Computed values

Hg2O(NO3) (space group P21/c) was studied in hybrid DFT (HSE06), where its electronic dielectric constant equals 3.99, its refractive index equals 2.00, its Δn equals 0.372, its below-bandgap Fresnel reflectance equals 0.111 and its electronic contribution to the polarizability equals 12.2 Å³ per formula unit.

rhombohedral lanthanum magnesium titanate (space group R-3) was studied in DFT (r2SCAN) (remark: has imaginary modes), where its electronic dielectric constant equals 4.85, its lattice contribution to the permittivity ε_latt equals 40.1, its refractive index equals 2.20, its Δn equals 0.064, its below-bandgap Fresnel reflectance equals 0.141 and its electronic contribution to the polarizability equals 16.3 Å³ per formula unit.

Cu(AsF6)2 (space group P-1) was studied in hybrid DFT (HSE06), where its electronic dielectric constant equals 2.16, its refractive index equals 1.47, its Δn equals 0.033, its below-bandgap Fresnel reflectance equals 0.036 and its electronic contribution to the polarizability equals 11.7 Å³ per formula unit.

When CsPbF3 (Pm-3m) is measured, the refractive index is 1.599 (powder, at 589 nm, grain immersion). Within hybrid DFT (HSE06), rhombohedral cesium lead fluoride is found to have an electronic dielectric constant of 2.68, a refractive index of 1.64, a Δn of 0.005, a below-bandgap Fresnel reflectance of 0.058 and an electronic contribution to the polarizability of 9.45 Å³ per formula unit.

Within hybrid DFT (HSE06), orthorhombic BaHgSe2 (space group Pmc21) is found to have an electronic dielectric constant of 6.64, a refractive index of 2.58, a Δn of 0.056, a below-bandgap Fresnel reflectance of 0.194 and an electronic contribution to the polarizability of 19.3 Å³ per formula unit.

Cu2ZnO4 (space group I41/amd) was studied in DFT (r2SCAN), where its electronic dielectric constant equals 7.57, its lattice contribution to the permittivity ε_latt equals 3.45, its refractive index equals 2.75, its Δn equals 0.779, its below-bandgap Fresnel reflectance equals 0.218 and its electronic contribution to the polarizability equals 12.5 Å³ per formula unit.

FeTaO4 (space group C2/m) was studied in r2SCAN+U and HSE06, where its electronic dielectric constant equals 4.47, its lattice contribution to the permittivity ε_latt equals 12.1, its refractive index equals 2.11, its Δn equals 0.088, its below-bandgap Fresnel reflectance equals 0.128 and its electronic contribution to the polarizability equals 9.82 Å³ per formula unit.

CuInCr4Se8 (space group F-43m) was studied in r2SCAN+U and HSE06, where its electronic dielectric constant equals 9.75, its lattice contribution to the permittivity ε_latt equals 1.80, its refractive index equals 3.12, its Δn equals 0.000, its below-bandgap Fresnel reflectance equals 0.265 and its electronic contribution to the polarizability equals 53.9 Å³ per formula unit.

Within r2SCAN+U+rVV10 and HSE06, Fe(NH3)2C2O4 (space group C2/c) is found to have an electronic dielectric constant of 2.38, a lattice contribution to the permittivity ε_latt of 1.65, a refractive index of 1.54, a Δn of 0.106, a below-bandgap Fresnel reflectance of 0.046 and an electronic contribution to the polarizability of 11.6 Å³ per formula unit.

Within hybrid DFT (HSE06), trigonal Ba3SrSn2O6 (space group P-3m1) is found to have an electronic dielectric constant of 4.23, a refractive index of 2.06, a Δn of 0.032, a below-bandgap Fresnel reflectance of 0.120 and an electronic contribution to the polarizability of 29.8 Å³ per formula unit.

When Tl2SeO4 (Pnma) is measured, the refractive index is 1.964 (at 589 nm, greatest principal value). Within DFT (r2SCAN), beta-K2SO4-type thallium selenate is found to have an electronic dielectric constant of 3.78, a lattice contribution to the permittivity ε_latt of 17.7, a refractive index of 1.94, a Δn of 0.035, a below-bandgap Fresnel reflectance of 0.103 and an electronic contribution to the polarizability of 15.2 Å³ per formula unit.

Within DFT (r2SCAN), SrGaTaO5 (space group C2/c) is found to have an electronic dielectric constant of 3.87, a lattice contribution to the permittivity ε_latt of 18.7, a refractive index of 1.97, a Δn of 0.059, a below-bandgap Fresnel reflectance of 0.106 and an electronic contribution to the polarizability of 12.7 Å³ per formula unit.

Within hybrid DFT (HSE06), monoclinic Ba3MnSb2O9 (space group C2/c) is found to have an electronic dielectric constant of 3.81, a refractive index of 1.95, a Δn of 0.036, a below-bandgap Fresnel reflectance of 0.104 and an electronic contribution to the polarizability of 25.6 Å³ per formula unit.

Within hybrid DFT (HSE06), cubic Cs2NaTbCl6 (space group Fm-3m) is found to have an electronic dielectric constant of 2.66, a refractive index of 1.63, a Δn of 0.000, a below-bandgap Fresnel reflectance of 0.058 and an electronic contribution to the polarizability of 25.8 Å³ per formula unit.

Measurements on HfO2 (monoclinic, P21/c) find a refractive index of 1.88 (film, at 630 nm, sputtered 120 min, 410 nm thick, spectrophotometry). Measurements on HfO2 (phase not stated) find an electronic permittivity of 4 (refractive index squared). Within hybrid DFT (HSE06), monoclinic hafnium oxide is found to have an electronic dielectric constant of 4.27, a refractive index of 2.07, a Δn of 0.075, a below-bandgap Fresnel reflectance of 0.121 and an electronic contribution to the polarizability of 4.31 Å³ per formula unit.

rhombohedral NaTmS2 (space group R-3m) was studied in DFT (r2SCAN), where its electronic dielectric constant equals 4.74, its lattice contribution to the permittivity ε_latt equals 7.41, its refractive index equals 2.18, its Δn equals 0.260, its below-bandgap Fresnel reflectance equals 0.137 and its electronic contribution to the polarizability equals 11.6 Å³ per formula unit.